Calculations on Ni$_4$PtAl$_5$ in #123 with MACE-MPA-0 (machine-learned potential) yield a C$_{44}$ of 103.0 GPa and a Poisson's ratio (Hill) of 0.346. Calculations on CoSnSi in #11 with SevenNet-0 (machine-learned potential) yield a bulk modulus of 109 GPa. With vdW-DF, we obtain for NaCuSe in P-6m2 (remark: without LO-TO splitting) a top zone-centre optical mode of 188 1/cm. With DFT-PBEsol, we obtain for TiCuZnCd in #47 a bulk modulus of 115 GPa. Calculations on GaN in #160 (pressure: 2.5 GPa) with hybrid DFT (HSE06) yield a volume per atom of 11.2 A^3/atom. In the lab, GaN (P63mc) at ambient pressure shows a volume of 11.52 Å³/atom (diffraction). Calculations on In2SnTeO8 in Cmmm (at 4 GPa) with hybrid DFT (HSE06) (remark: without LO-TO splitting) yield a top zone-centre optical mode of 801 1/cm. With DFT (LDA), we obtain for scheelite ScVO$_4$ a ΔE$_f$ of -3.23 eV atom⁻¹. With hybrid DFT (HSE06), we obtain for Ga$_5$AlN$_4$Sb$_2$ in #25 (remark: without LO-TO splitting) a top zone-centre optical mode of 706 1/cm. Calculations on Cs$_2$NiO$_2$ in #139 with DFT-PBEsol yield a net magnetic moment μ of 0.40 μ_B/atom. With DFT-PBEsol, we obtain for HgZn$_7$S$_7$Se in #156 a volume per atom of 20.2 A^3/atom. Calculations on BeCdGeSO3 in P1 with DFT-PBEsol (remark: doubtful) yield an orientationally averaged effective hole mass (harmonic average) of 2.105 m_e. With DFT-PBEsol, we obtain for CdZnSeTe in #156 ((0001) plane strained biaxially by -4.5%) a volume per atom of 26.4 A^3/atom.